Calculated properties

rhombohedral ZnInPS (space group R3m)
functional: PET-OMAD-S (machine-learned potential)
volume: 22.6 Å³/atom

orthorhombic calcium tin sulfide CaSn4S5 (space group Immm)
functional: PET-MAD-S 1.6 (machine-learned potential)
volume: 24.6 Å³/atom

rhombohedral SbAlPAs (space group R3m)
functional: r2SCAN+D3(BJ)-ATM
volume: 26.3 Å³/atom

tetragonal CuTl2PS2 (space group I-4m2)
functional: WC
volume: 24.1 Å³/atom

tetragonal intermetallic CoAu3 (space group P4/mmm)
functional: HSE12s
remark: not the ground state
volume: 16.7 Å³/atom

Sr2BiF2 (space group I4/mmm)
functional: PBEsol
volume: 23.2 Å³/atom

MoSeTe (space group Pm)
functional: HSE06+D3(BJ)
volume: 21.2 Å³/atom

monoclinic bismuth aluminum gallium oxide Bi2AlGaO6 (space group Cm)
functional: TM
remark: doubtful: the cell isn't fully relaxed
volume: 12.2 Å³/atom

ScCo2Cd (space group C2/m)
functional: r2SCAN
volume: 15.2 Å³/atom

tetragonal intermetallic NbAu4 (space group I4/m)
functional: HSEsol
volume: 16.8 Å³/atom

tetragonal intermetallic Ir2InAl (space group P4/mmm)
functional: MS-PBEl
volume: 15.0 Å³/atom

pyrochlore Ca2Ta2O7, uniaxial strain ∥ [111]: -4.5%
functional: r2SCAN+SOC
volume: 12.6 Å³/atom
experiment: unstrained Ca2Ta2O7 (Fd-3m): volume 12.67 Å³/atom (diffraction)

changchengite (IrBiS)
functional: PBEsol
volume: 19.2 Å³/atom

PtNiCuRu (space group Pmmm)
functional: HSEsol
volume: 12.4 Å³/atom

monoclinic ZrSe2I2 (space group C2/m)
functional: r2SCAN+D3(BJ)-ATM
volume: 33.1 Å³/atom

monoclinic Si2GeC (space group Cm)
functional: PET-OMat-S (machine-learned potential)
volume: 16.2 Å³/atom

trigonal AlB2P3 (space group P3m1)
functional: PBEsol
volume: 14.2 Å³/atom

CdSn3Se4 (space group P4/mmm)
functional: LDA
volume: 24.7 Å³/atom

orthorhombic intermetallic BaPtInSn2 (space group Imm2), -1.6% isotropic strain within the (001) plane
functional: PET-OMAD-S (machine-learned potential)
volume: 26.0 Å³/atom

YScInN3 (space group P3m1), -2.25% biaxial strain in the (10-10) plane
functional: PBEsol
volume: 12.3 Å³/atom

WC-type MoN
functional: AM05
volume: 9.9 Å³/atom
experiment: MoN (P63mc): volume 10.01 Å³/atom (diffraction)

tetragonal rubidium chloride RbCl2 (space group I4/mmm)
functional: r2SCAN
volume: 35.3 Å³/atom

tetragonal intermetallic TiRh2Li (space group P4/mmm)
functional: r2SCAN
volume: 13.4 Å³/atom

AlB4P5 (space group R3m)
functional: PBEsol
volume: 13.0 Å³/atom

cubic intermetallic Ni2AuSn (space group Fm-3m)
functional: r2SCAN
volume: 14.5 Å³/atom

Mn3Ga2Al (space group Cmmm)
functional: r2SCAN+rVV10
volume: 13.3 Å³/atom

CaRhSn3 (space group I4mm)
functional: PET-OMAD-S (machine-learned potential)
volume: 24.4 Å³/atom

trigonal Al2NP (space group P3m1), -1% isotropic strain within the (0001) plane
functional: PET-OMAD-S (machine-learned potential)
volume: 14.7 Å³/atom

Cu10InSn (space group C2/m), -0.8% biaxial strain in the (010) plane
functional: HSE06
volume: 13.5 Å³/atom

orthorhombic tantalum nickel boride TaNiB (space group Cmcm)
functional: PET-OMat-S (machine-learned potential)
volume: 11.2 Å³/atom

rhombohedral LaFCl2 (space group R3m)
functional: BLYP+D3
volume: 24.0 Å³/atom

orthorhombic Sr2Mg2SeS3 (space group Pmm2)
functional: optB88-vdW
volume: 24.3 Å³/atom